Calculated properties

Formula & Symmetry & System & Functional & Remark & Result & expt. \\
\hline
orthorhombic hafnium molybdenum silicide HfMoSi & Fmmm, orthorhombic & - & DFT (r2SCAN) & - & density of states within about 0.2 eV of the Fermi energy 0.666 states/eV per atom; Drude plasma energy ħω_p averaged over directions 3.730 eV; mean ρ0 × λ over crystal directions 14.17 10⁻¹⁶ Ω m² & - \\
Na2Sc2SeTe3 & C2 & on the lattice of Na2Ga2SeTe3 & DFT (r2SCAN) & - & static relative permittivity 8.0 & - \\
cubic perovskite KTaO₃ & - & - & hybrid DFT (HSE06) & - & frequency of the lowest Γ-point optical mode (negative values denote imaginary frequencies) -25.67 cm-1 & - \\
rhombohedral calcium lead fluoride CaPbF₆ & R3̄, rhombohedral & - & HLE17 & - & me* 1.66 m_0 & - \\
AlB3P2As2 & P3m1 & -1% biaxial strain in the (0001) plane & GFN1-xTB (tight binding) & doubtful: so small a gap may close between the k-points & calculated energy gap 0.08 eV & - \\
orthorhombic AgZn₂AlSe₂S₂ & Fmm2, orthorhombic & - & DFT-PBEsol & - & static relative permittivity 9.6 & - \\
tetragonal InSbSe₂ & P4/mmm, tetragonal & - & PBEsol+D3(BJ) & - & calculated energy gap 0.00 eV & - \\
orthorhombic Bi₂SiO₅ & Cmc2₁, orthorhombic & - & PET-OMAD-S+D3(BJ) (machine-learned potential) & - & average volume per atom 13.4 Å³ per atom & - \\
tetragonal ZrTa₂Mo intermetallic & P4/mmm, tetragonal & - & EAM (force field) & doubtful: it relaxed to a cell whose proportions differ from the given one's by over 8% & frequency of the lowest Γ-point optical mode (negative values denote imaginary frequencies) 102.6 cm-1 & - \\
rhombohedral La₂Rh intermetallic & R3̄m, rhombohedral & (0001) plane strained biaxially by -2.4% & DFT (r2SCAN) & without LO-TO splitting & highest phonon wavenumber at q = 0 (without LO–TO splitting) 128 cm-1 & - \\
trigonal Ag₂AsGaO₄ & P3̄m1, trigonal & - & DFT (r2SCAN) & doubtful & direction-averaged hole mass mh (harmonic mean) 2.730 m_0 & - \\
trigonal cadmium mercury zinc telluride Cd₄HgZnTe₆ & P3m1, trigonal & - & Stillinger-Weber (force field) & - & frequency of the lowest Γ-point optical mode (negative values denote imaginary frequencies) 22.27 cm-1 & - \\
La2YGe & P4/mmm & - & r²SCAN+SOC & - & density of states within about 0.2 eV of the Fermi energy 1.117 states/eV per atom; mean Fermi velocity ⟨vF⟩ 3.544 10⁵ m/s & - \\
orthorhombic yttrium palladium germanide Y₂PdGe & Amm2, orthorhombic & - & DFT (r2SCAN) & - & resistivity ρ at 300 K 41.6 μΩ cm & - \\
tetragonal Sb₂Te₃ & I4₁md, tetragonal & in the In₂Te₃ lattice & PET-OMat-S (machine-learned potential) & without LO-TO splitting & highest phonon wavenumber at q = 0 (without LO–TO splitting) 145 cm-1 & unstrained Sb2Te3 (R-3m): highest zone-centre phonon = 166.4 cm⁻¹ (Raman) \\
Hf3PtZn2 & P-3m1 & - & hybrid DFT (HSE06) & - & density of states within about 0.2 eV of the Fermi energy 0.714 states/eV per atom & - \\
trigonal tin silicide SnSi₅ & P3m1, trigonal & - & hybrid DFT (HSE06) & - & formation enthalpy 0.11 eV atom⁻¹ & - \\
trigonal BaSi₂ & - & - & MN12-SX & - & calculated energy gap 0.00 eV & BaSi2 (Pnma): band gap = 1.24 eV (diffuse reflectance) \\
tetragonal Cd₂SnGeN₄ & I4̄, tetragonal & - & PET-MAD-S 1.6 (machine-learned potential) & - & compression modulus 144 GPa & - \\
monoclinic SiO₂ & P2₁/c, monoclinic & (001) plane strained biaxially by -0.8% & DFT (r2SCAN) & without LO-TO splitting & highest phonon wavenumber at q = 0 (without LO–TO splitting) 1199 cm-1 & unstrained SiO2 (rutile (stishovite), P42/mnm): highest zone-centre phonon = 967 cm⁻¹ (Raman scattering) \\
LiSrCuF6 & P312 & +2.25% uniaxial strain along [1-100] & r²SCAN+D4 & - & magnetic moment per atom 0.22 μB per atom & - \\
triclinic CdGaAlSSe₃ & P1, triclinic & (001) plane strained biaxially by +1% & SevenNet-0 (machine-learned potential) & - & frequency of the lowest Γ-point optical mode (negative values denote imaginary frequencies) 60.35 cm-1 & - \\
Pb2SnS2Te & P-3m1 & +2.4% uniaxial strain along [0001] & SCAN & - & average volume per atom 28.4 Å³ per atom & - \\
tetragonal WRuNi₂ intermetallic & P4/mmm, tetragonal & - & HISS & - & average volume per atom 12.2 Å³ per atom & - \\